We ran HSE06+D3(BJ) on monoclinic C10H4Br2N4S4 (P21/c, monoclinic) (at 3 GPa) and found that its average volume per atom is 13 Å^3/atom. Measurements on C10H4Br2N4S4 (P21/c) at ambient pressure find a volume of 15.41 Å³/atom (296 K, diffraction).

We ran evGW0@r²SCAN on triclinic CdAuF5 (P-1, triclinic) and found that its calculated smallest valence-to-conduction band gap at the same k-point is 6.898 eV.

When tetragonal K2ZrPoO6 (P4/mmm, tetragonal) (P4/mmm order with 67% unlike pairs) is calculated with r2SCAN meta-GGA, the average volume per atom is 14 Å^3/atom.

When triclinic C7H10O5 (P1, triclinic) is calculated with rVV10 (remark: doubtful), the effective mass of electrons is 3.86 m_e.

When tetragonal CaBi4O6Br2 (I4/mmm, tetragonal) is calculated with HSE06+D3(BJ) (remark: without LO-TO splitting), the ω_max(Γ) is 542 cm⁻¹.

When hexagonal W2ReS6 (P-6m2, hexagonal) is calculated with rVV10, the formation energy per atom is -0.7 eV atom⁻¹.

When monoclinic fergusonite lutetium niobate is calculated with HSE06 hybrid DFT, the calculated electronic band gap is 5.2 eV.

When HfPtS3Te (P3m1) (on the lattice of HfSnS3Te) is calculated with r²SCAN+rVV10, the average nearest-neighbor distance ⟨d_NN⟩ is 2.544 Å and the average distance from the Pt site to its 3 nearest neighbors is 2.480 Å.